| crystal | space group | system | expt. | method | remark | result |
|---|---|---|---|---|---|---|
| Cu3Al | Pmmn | (001) surface | - | the study of adsorption in BEEF-vdW (on RPBE's structures) | - | spread of the adsorption energy of S over BEEF-vdW's ensemble 0.19 eV |
| Ba3Zr2S7 | I4/mmm | - | Ba3Zr2S7 (P42/mnm): band gap 1.28 eV (single crystal, 295 K, photoluminescence peak) | DFT-HSE06 | - | calculated band gap 1.3 eV |
| hexagonal InPt2Y | P6_3/mmc | (10-16) surface | - | DFT-r2SCAN | - | surface energy 1.3 J/m² |
| hexagonal TiAsH | P-6m2 | - | - | r²SCAN+rVV10 | - | volume 12 Å³ per atom |
| orthorhombic Mn6UGe6 | Immm | - | - | DFT-r2SCAN | - | mean energy of a set of vacancies 1.36 eV |
| triclinic RhCr12Ba17S36 | P1 | (10-1) surface | - | DFT-r2SCAN | may be polar | surface energy 0.6 J/m² |
| ScIn7Si8O28 | C2 | - | - | r²SCANh | - | calculated band gap with spin-orbit coupling 4.78 eV; density 4.85 g/cm³; energy above competing phases 1 meV/atom |
| Li4Ti2V3O10 | P-1 | - | - | r²SCAN+U | - | density 3.97 g/cm³; energy above competing phases 29 meV/atom |
| B1 TaC | - | (100) surface | TaC (phase not stated): mean surface energy 1.29 J/m² (1373 K) | r²SCAN+rVV10 | - | surface energy 2.0 J/m² |
| Mn2TiO4 | P4322 | - | formation enthalpy -1750 kJ/mol (tetragonal, 298 K) | r²SCAN+U | - | formation energy -2.6 eV per atom |
| Si2BP | I-42d | - | - | the study of doping limits (r²SCAN, against HSE06's band edges) | - | n-type doping limit below the conduction-band bottom -0.87 eV; p-type doping limit above the valence-band top 0.12 eV |
| monoclinic Sc31GaO64 | Cm | - | - | DFT-HSE06 | - | calculated band gap with spin-orbit coupling 5.28 eV |
| orthorhombic ZnLiCl3 | Cmc2_1 | - | - | DFT-r2SCAN | - | bulk modulus 13 GPa |
| LiAsSe2 | Cc | (010) surface | - | the study of adsorption in HSE06+D4 (starting from r²SCAN+rVV10's structures) | at this coverage | adsorption energy of H by HSE06+D4 1.00 eV |
| tetragonal PdK2F5 | P4/mmm | (100) surface | - | HSE06, as a correction to r²SCAN+rVV10 | about 2.5 eV more on a face of like energy | ionisation energy by HSE06 5.10 eV; electron affinity by HSE06 at the most stable face 2.27 eV |
| orthorhombic Zr2Pa | Cmcm | - | - | r²SCAN+rVV10 | - | formation energy 0.0 eV per atom |
| monoclinic Pt3NiSi4 | P2_1/m | boron in an interstitial position (B_{i}) | - | DFT-r2SCAN | - | binding energy of one added B atom -2.00 eV; volume that one added B atom takes up 10.1 Å³; change of the cell's net moment with one B atom added 0.00 μB |
| hexagonal Al3Ta5B | P6_3/mcm | (10-10) surface | - | PET-MAD, on structures that it relaxed and DFT didn't | on (10−10), with the saddle 0.21 eV below the gas | barrier to splitting gaseous H2O by a learned potential, which relaxed the structures 0.00 eV |
| tetragonal BaTe2 | I4/mcm | - | - | HSE06 with spin-orbit coupling where it matters, at 300 K | - | density-of-states mass of the holes in HSE06 0.51 mₑ |
| TiCu3Zn | Cmcm | - | - | r²SCAN+rVV10 | - | magnetic moment 0.0 μB per atom |
| monoclinic V2CaO6 | C2/m | (20-1) surface | - | the study of adsorption in HSE06+D4 (starting from r²SCAN's structures) | - | adsorption energy of OH by HSE06+D4 2.25 eV |
| rhombohedral Sc2SiS | R-3m | - | - | DFT-r2SCAN | - | bulk modulus 86 GPa |
| monoclinic MnCa4O5 | C2/m | - | - | r²SCAN+U | - | density 3.72 g/cm³; energy above competing phases 17 meV/atom |
| Rh36PtSn23 | R3 | - | - | DFT-r2SCAN | - | formation energy -0.3 eV per atom |